Simulation summary

hybrid DFT (HSE06) predicts that In₃AsP₂ in Cc, no. 9 has a BTE-calculated κ_latt in the direction of easiest heat flow at 300 K (DFT-HSE06) of 41.29 W/mK.

hybrid DFT (HSE06) gives ordered Sc₃.₅In₁.₅N in I4/mmm, no. 139 (temperature: 300) (remark: without scattering by electrons; metallic, and in good metals electrons carry most of the heat; the lattice part leaves out scattering by electrons, so may be too high) a BTE-calculated κ_latt in the direction of easiest heat flow at 300 K (DFT-HSE06) of 12.32 W/mK, a directionally averaged lattice thermal conductivity κ_L of the isotopically pure crystal at 300 K from the HSE06 phonon BTE of 9.22 W/mK, a lattice thermal conductivity κ_a at 300 K (Boltzmann transport, HSE06 hybrid functional) of 12.32 W/mK, a HSE06 phonon thermal conductivity in the b direction at 300 K from Boltzmann transport theory of 12.32 W/mK and a lattice part of the thermal conductivity parallel to c at 300 K (Boltzmann transport theory, HSE06 hybrid DFT) of 2.97 W/mK.

hybrid DFT (HSE06) predicts that Y₂SnSe in R3̄m, no. 166 (temperature: 300) (remark: without scattering by electrons; metallic, and in good metals electrons carry most of the heat; the lattice part leaves out scattering by electrons, so may be too high) has a BTE-calculated κ_latt in the direction of easiest heat flow at 300 K (DFT-HSE06) of 6.68 W/mK, a directionally averaged lattice thermal conductivity κ_L of the isotopically pure crystal at 300 K from the HSE06 phonon BTE of 6.36 W/mK, a lattice thermal conductivity κ_a at 300 K (Boltzmann transport, HSE06 hybrid functional) of 5.78 W/mK, a HSE06 phonon thermal conductivity in the b direction at 300 K from Boltzmann transport theory of 5.78 W/mK and a lattice part of the thermal conductivity parallel to c at 300 K (Boltzmann transport theory, HSE06 hybrid DFT) of 6.68 W/mK.

hybrid DFT (HSE06) predicts that GaZrSe in P4/nmm, no. 129 (temperature: 300, grain: 1) (remark: without scattering by electrons; metallic, and in good metals electrons carry most of the heat; the lattice part leaves out scattering by electrons, so may be too high) has a BTE-calculated κ_latt in the direction of easiest heat flow at 300 K (DFT-HSE06) of 13.82 W/mK, a directionally averaged lattice thermal conductivity κ_L of the isotopically pure crystal at 300 K from the HSE06 phonon BTE of 11.70 W/mK, a lattice thermal conductivity κ_a at 300 K (Boltzmann transport, HSE06 hybrid functional) of 13.82 W/mK, a HSE06 phonon thermal conductivity in the b direction at 300 K from Boltzmann transport theory of 13.82 W/mK and a lattice part of the thermal conductivity parallel to c at 300 K (Boltzmann transport theory, HSE06 hybrid DFT) of 5.17 W/mK.

hybrid DFT (HSE06) predicts that CdAl₄As₄Se in R3m, no. 160 has a BTE-calculated κ_latt in the direction of easiest heat flow at 300 K (DFT-HSE06) of 21.84 W/mK.

hybrid DFT (HSE06) predicts that Pb₂PtO₆ in Pnnm, no. 58 has a BTE-calculated κ_latt in the direction of easiest heat flow at 300 K (DFT-HSE06) of 21.41 W/mK and a HSE06 gain in phonon thermal conductivity at 300 K on removing isotope scattering of 0.38 %.

hybrid DFT (HSE06) predicts that CBTSe (BaCu₂SnSe₄) in Ama2, no. 40 has a BTE-calculated κ_latt in the direction of easiest heat flow at 300 K (DFT-HSE06) of 1.30 W/mK.

hybrid DFT (HSE06) predicts that GeMoO4 in C2/m (temperature: 300) (remark: without scattering by spins) has a BTE-calculated κ_latt in the direction of easiest heat flow at 300 K (DFT-HSE06) of 31.72 W/mK, a directionally averaged lattice thermal conductivity κ_L of the isotopically pure crystal at 300 K from the HSE06 phonon BTE of 30.04 W/mK, a lattice thermal conductivity κ_a at 300 K (Boltzmann transport, HSE06 hybrid functional) of 25.15 W/mK, a HSE06 phonon thermal conductivity in the b direction at 300 K from Boltzmann transport theory of 31.72 W/mK and a lattice part of the thermal conductivity parallel to c at 300 K (Boltzmann transport theory, HSE06 hybrid DFT) of 29.52 W/mK.

hybrid DFT (HSE06) gives Th(TeO3)2 in P21/c (temperature: 300) a BTE-calculated κ_latt in the direction of easiest heat flow at 300 K (DFT-HSE06) of 1.83 W/mK, a directionally averaged lattice thermal conductivity κ_L of the isotopically pure crystal at 300 K from the HSE06 phonon BTE of 1.58 W/mK, a fraction of the scattering of heat-carrying phonons arising from four-phonon (4ph) processes in an HSE06 Boltzmann transport calculation at 300 K of 14.6 %, a HSE06 BTE mean free path Λ_50 at 50% thermal conductivity accumulation at 300 K of 25.5 nm, a lattice thermal conductivity κ_a at 300 K (Boltzmann transport, HSE06 hybrid functional) of 1.82 W/mK and a HSE06 phonon thermal conductivity in the b direction at 300 K from Boltzmann transport theory of 1.64 W/mK.

hybrid DFT (HSE06) gives ZnGaAsS in R3m, no. 160 (temperature: 300) a BTE-calculated κ_latt in the direction of easiest heat flow at 300 K (DFT-HSE06) of 20.05 W/mK, a directionally averaged lattice thermal conductivity κ_L of the isotopically pure crystal at 300 K from the HSE06 phonon BTE of 20.46 W/mK, a fraction of the scattering of heat-carrying phonons arising from four-phonon (4ph) processes in an HSE06 Boltzmann transport calculation at 300 K of 9.6 %, a HSE06 BTE mean free path Λ_50 at 50% thermal conductivity accumulation at 300 K of 197.6 nm, a lattice thermal conductivity κ_a at 300 K (Boltzmann transport, HSE06 hybrid functional) of 20.05 W/mK and a HSE06 phonon thermal conductivity in the b direction at 300 K from Boltzmann transport theory of 20.05 W/mK.

hybrid DFT (HSE06) predicts that CuAl₃P₂Se₂ in P4̄m2, no. 115 (temperature: 300, grain: 1) has a BTE-calculated κ_latt in the direction of easiest heat flow at 300 K (DFT-HSE06) of 10.74 W/mK, a directionally averaged lattice thermal conductivity κ_L of the isotopically pure crystal at 300 K from the HSE06 phonon BTE of 8.72 W/mK, a fraction of the scattering of heat-carrying phonons arising from four-phonon (4ph) processes in an HSE06 Boltzmann transport calculation at 300 K of 14.2 %, a HSE06 BTE mean free path Λ_50 at 50% thermal conductivity accumulation at 300 K of 50.5 nm, a lattice thermal conductivity κ_a at 300 K (Boltzmann transport, HSE06 hybrid functional) of 10.74 W/mK and a HSE06 phonon thermal conductivity in the b direction at 300 K from Boltzmann transport theory of 10.74 W/mK.

hybrid DFT (HSE06) gives Cs₂Zn₃S₄ in Ibam, no. 72 a BTE-calculated κ_latt in the direction of easiest heat flow at 300 K (DFT-HSE06) of 1.67 W/mK.

hybrid DFT (HSE06) gives monoclinic copper germanium sulfide (temperature: 300) a BTE-calculated κ_latt in the direction of easiest heat flow at 300 K (DFT-HSE06) of 4.44 W/mK, a directionally averaged lattice thermal conductivity κ_L of the isotopically pure crystal at 300 K from the HSE06 phonon BTE of 3.90 W/mK, a fraction of the scattering of heat-carrying phonons arising from four-phonon (4ph) processes in an HSE06 Boltzmann transport calculation at 300 K of 12.9 %, a HSE06 BTE mean free path Λ_50 at 50% thermal conductivity accumulation at 300 K of 112.3 nm, a lattice thermal conductivity κ_a at 300 K (Boltzmann transport, HSE06 hybrid functional) of 4.14 W/mK and a HSE06 phonon thermal conductivity in the b direction at 300 K from Boltzmann transport theory of 3.71 W/mK. In the lab, it shows a thermal conductivity of 1.2 W/(m K) (polycrystal, 298 K).

hybrid DFT (HSE06) predicts that Zn₅OS₄ in I4̄m2, no. 119 (temperature: 300) has a BTE-calculated κ_latt in the direction of easiest heat flow at 300 K (DFT-HSE06) of 15.53 W/mK, a directionally averaged lattice thermal conductivity κ_L of the isotopically pure crystal at 300 K from the HSE06 phonon BTE of 15.05 W/mK, a fraction of the scattering of heat-carrying phonons arising from four-phonon (4ph) processes in an HSE06 Boltzmann transport calculation at 300 K of 12.9 %, a HSE06 BTE mean free path Λ_50 at 50% thermal conductivity accumulation at 300 K of 194.9 nm, a lattice thermal conductivity κ_a at 300 K (Boltzmann transport, HSE06 hybrid functional) of 15.53 W/mK and a HSE06 phonon thermal conductivity in the b direction at 300 K from Boltzmann transport theory of 15.53 W/mK.

hybrid DFT (HSE06) gives MgBeTe2 in I-42d a BTE-calculated κ_latt in the direction of easiest heat flow at 300 K (DFT-HSE06) of 17.03 W/mK.

hybrid DFT (HSE06) gives Y₃GaO₆ in Cmc2₁, no. 36 a BTE-calculated κ_latt in the direction of easiest heat flow at 300 K (DFT-HSE06) of 6.22 W/mK.

hybrid DFT (HSE06) predicts that PbCd6O8 in Fm-3m (temperature: 300) has a BTE-calculated κ_latt in the direction of easiest heat flow at 300 K (DFT-HSE06) of 3.16 W/mK, a directionally averaged lattice thermal conductivity κ_L of the isotopically pure crystal at 300 K from the HSE06 phonon BTE of 3.18 W/mK, a fraction of the scattering of heat-carrying phonons arising from four-phonon (4ph) processes in an HSE06 Boltzmann transport calculation at 300 K of 10.4 %, a HSE06 BTE mean free path Λ_50 at 50% thermal conductivity accumulation at 300 K of 32.7 nm, a lattice thermal conductivity κ_a at 300 K (Boltzmann transport, HSE06 hybrid functional) of 3.16 W/mK and a HSE06 phonon thermal conductivity in the b direction at 300 K from Boltzmann transport theory of 3.16 W/mK.

hybrid DFT (HSE06) gives Al11O15N in P1 a BTE-calculated κ_latt in the direction of easiest heat flow at 300 K (DFT-HSE06) of 29.90 W/mK.

hybrid DFT (HSE06) predicts that zinc telluride (ZnTe) (temperature: 300) has a BTE-calculated κ_latt in the direction of easiest heat flow at 300 K (DFT-HSE06) of 17.38 W/mK, a directionally averaged lattice thermal conductivity κ_L of the isotopically pure crystal at 300 K from the HSE06 phonon BTE of 18.04 W/mK, a fraction of the scattering of heat-carrying phonons arising from four-phonon (4ph) processes in an HSE06 Boltzmann transport calculation at 300 K of 19.1 %, a HSE06 BTE mean free path Λ_50 at 50% thermal conductivity accumulation at 300 K of 347.9 nm, a lattice thermal conductivity κ_a at 300 K (Boltzmann transport, HSE06 hybrid functional) of 17.38 W/mK and a HSE06 phonon thermal conductivity in the b direction at 300 K from Boltzmann transport theory of 17.38 W/mK. As measured, it has a thermal conductivity of 18 W/(m K) (300 K).

hybrid DFT (HSE06) gives cadmium tin phosphide chalcopyrite (temperature: 300) a BTE-calculated κ_latt in the direction of easiest heat flow at 300 K (DFT-HSE06) of 20.42 W/mK, a directionally averaged lattice thermal conductivity κ_L of the isotopically pure crystal at 300 K from the HSE06 phonon BTE of 20.60 W/mK, a fraction of the scattering of heat-carrying phonons arising from four-phonon (4ph) processes in an HSE06 Boltzmann transport calculation at 300 K of 14.3 %, a HSE06 BTE mean free path Λ_50 at 50% thermal conductivity accumulation at 300 K of 397.0 nm, a lattice thermal conductivity κ_a at 300 K (Boltzmann transport, HSE06 hybrid functional) of 19.34 W/mK and a HSE06 phonon thermal conductivity in the b direction at 300 K from Boltzmann transport theory of 19.34 W/mK. Experiment gives it a thermal conductivity of 14 W/(m K) (chalcopyrite, 300 K).

hybrid DFT (HSE06) gives alpha-silver gallium oxide (temperature: 300) a BTE-calculated κ_latt in the direction of easiest heat flow at 300 K (DFT-HSE06) of 28.98 W/mK, a directionally averaged lattice thermal conductivity κ_L of the isotopically pure crystal at 300 K from the HSE06 phonon BTE of 22.72 W/mK, a fraction of the scattering of heat-carrying phonons arising from four-phonon (4ph) processes in an HSE06 Boltzmann transport calculation at 300 K of 13.3 %, a HSE06 BTE mean free path Λ_50 at 50% thermal conductivity accumulation at 300 K of 46.4 nm, a lattice thermal conductivity κ_a at 300 K (Boltzmann transport, HSE06 hybrid functional) of 19.16 W/mK and a HSE06 phonon thermal conductivity in the b direction at 300 K from Boltzmann transport theory of 19.16 W/mK.

hybrid DFT (HSE06) predicts that ordered Mg₀.₅Hg₀.₅Se in Pmn2₁, no. 31 (temperature: 300) has a BTE-calculated κ_latt in the direction of easiest heat flow at 300 K (DFT-HSE06) of 1.94 W/mK, a directionally averaged lattice thermal conductivity κ_L of the isotopically pure crystal at 300 K from the HSE06 phonon BTE of 1.56 W/mK, a fraction of the scattering of heat-carrying phonons arising from four-phonon (4ph) processes in an HSE06 Boltzmann transport calculation at 300 K of 29.4 %, a HSE06 BTE mean free path Λ_50 at 50% thermal conductivity accumulation at 300 K of 58.5 nm, a lattice thermal conductivity κ_a at 300 K (Boltzmann transport, HSE06 hybrid functional) of 1.94 W/mK and a HSE06 phonon thermal conductivity in the b direction at 300 K from Boltzmann transport theory of 1.02 W/mK.

hybrid DFT (HSE06) gives SrCaMgAs₂ in Cmc2₁, no. 36 (temperature: 300) a BTE-calculated κ_latt in the direction of easiest heat flow at 300 K (DFT-HSE06) of 3.31 W/mK, a directionally averaged lattice thermal conductivity κ_L of the isotopically pure crystal at 300 K from the HSE06 phonon BTE of 2.68 W/mK, a fraction of the scattering of heat-carrying phonons arising from four-phonon (4ph) processes in an HSE06 Boltzmann transport calculation at 300 K of 7.1 %, a HSE06 BTE mean free path Λ_50 at 50% thermal conductivity accumulation at 300 K of 22.3 nm, a lattice thermal conductivity κ_a at 300 K (Boltzmann transport, HSE06 hybrid functional) of 3.31 W/mK and a HSE06 phonon thermal conductivity in the b direction at 300 K from Boltzmann transport theory of 2.07 W/mK.

hybrid DFT (HSE06) gives In₂HfO₅ in Pnma, no. 62 a BTE-calculated κ_latt in the direction of easiest heat flow at 300 K (DFT-HSE06) of 2.90 W/mK.